Computed values

crystal  symmetry  method  remark  result  expt.
cesium cadmium bromide  P6_3/mmc  hybrid DFT (HSE06)  -  calculated bandgap 4.12 eV  optical gap 4.1 eV (experimental value quoted from earlier work)
TaTi2Ge2  P4/mbm  DFT (r2SCAN)  -  total magnetic moment per atom 0.00 μB per atom  -
AcYCs2S4  R-3m  DFT (r2SCAN)  -  static relative permittivity 12.1  -
MoCsO2F3  Imma  hybrid DFT (HSE06)  -  volume per atom 19.2 Å³ per atom  volume 17.89 Å³/atom (diffraction)
BaB3O6H  P2_1  r2SCAN, of the electrons alone, at long wavelengths  -  real part of the refractive index 1.633; birefringence 0.137  -
CuSrGe  P6_3/mmc  DFT (r2SCAN)  -  heat of formation -0.46 eV/atom  -
Ti2Co3Li4O9  C2/m  r2SCAN+U  -  calculated smallest direct band-gap energy Eg,dir 2.33 eV  -
Tl2HgSnTe4  I-42m  r2SCAN+rVV10  -  min. optical phonon freq. 24 cm^-1; maximum zone-center phonon frequency with LO-TO splitting 192 cm^-1; ν(Tl) for oscillation in unison with its own images 39 cm^-1  -
ZnAg2Cl4  I-42m  DD-r2SCANH with spin-orbit coupling  -  minimum direct energy gap less the fundamental gap with the dielectric-dependent hybrid DD-r²SCANH 0.00 eV  -
Au2Se  Pn-3m  DFT (r2SCAN)  -  total magnetic moment per atom 0.00 μB per atom  -
lithium barium fluoride  Pm-3m  r2SCAN, on the structure from HSE06  -  optical relative permittivity at the r²SCAN level 2.49  -
IrLu2Li  Fm-3m  DFT (r2SCAN)  -  calculated density 11.79 g/cc; formation energy with respect to competing phases -50 meV per atom; atomization energy per atom 5.03 eV/atom; DOS at the Fermi level 0.44 per eV per atom  -
BiAg2PdMg4  P4/mmm  DFT (r2SCAN)  -  total magnetic moment per atom 0.00 μB per atom  -
ScBe5  P6/mmm  DFT (r2SCAN)  -  total magnetic moment per atom 0.00 μB per atom  -
scandium oxybromide  Pmmn  an independent-particle absorption spectrum (r2SCAN, shifted to HSE06's gap)  -  birefringence at 589 nm 0.185; n(589 nm) 1.95; calculated absorption onset offset E_onset − Eg 0.33 eV  -
PbAuCa2  P4/mmm  DFT (r2SCAN)  -  intrinsic (phonon-limited) resistivity along the easy transport direction at 300 K 12.06 μΩ-cm  -
ScLi4TeBr5  C2/m  DFT (r2SCAN)  -  calculated density 3.67 g/cc; formation energy with respect to competing phases 69 meV per atom; atomization energy per atom 3.41 eV/atom  -
rock-salt LaP  Fm-3m  hybrid DFT (HSE06)  -  calculated smallest direct band-gap energy Eg,dir 0.50 eV; calculated density 5.09 g/cc; formation energy with respect to competing phases -221 meV per atom  density 5.22 g/cm³
Zn4BeO5  I-4  DFT (r2SCAN)  -  hole effective mass in the heaviest direction 2.19 m₀; energy separation between the highest and second-highest valence bands at the VBM k-point 0.00 eV; minimum CB to CB+1 separation ΔE_min around the CBM 5.00 eV; closest approach in energy of the top valence band to the next lower band around the VBM 0.00 eV  -
BeLiBr3  C2/m  r2SCAN+rVV10  without LO-TO splitting  maximum zone-center phonon frequency (no LO-TO splitting) 545 cm^-1  -
InTi  P4/mmm  PBEsol, harmonic  -  PBEsol frequency of the lowest zone-center optical mode (imaginary given as negative) 172 cm^-1; highest Γ-point phonon frequency without LO-TO splitting (PBEsol) 240 cm^-1; lowest phonon frequency at cell-doubling q-points (PBEsol, negative if imaginary) 92 cm^-1; most negative phonon frequency (PBEsol, 0 if no imaginary modes) 0 cm^-1; maximum phonon frequency (PBEsol) 275 cm^-1; average phonon frequency (PBEsol) 164 cm^-1  -
Mn2SrSb2  P-3m1  r2SCAN+rVV10  -  calculated density 5.27 g/cc; formation energy with respect to competing phases -51 meV per atom; atomization energy per atom 3.55 eV/atom  -
TaNbS  P4/nmm  DFT (r2SCAN)  -  electrical resistivity of a square nanowire 8 nm wide at 300 K (r2SCAN) 89.9 μΩ-cm  -
YZnAlSi  Pmmm  DFT (r2SCAN)  -  calculated density 4.77 g/cc; formation energy with respect to competing phases 204 meV per atom; atomization energy per atom 3.81 eV/atom; DOS at the Fermi level 0.40 per eV per atom  -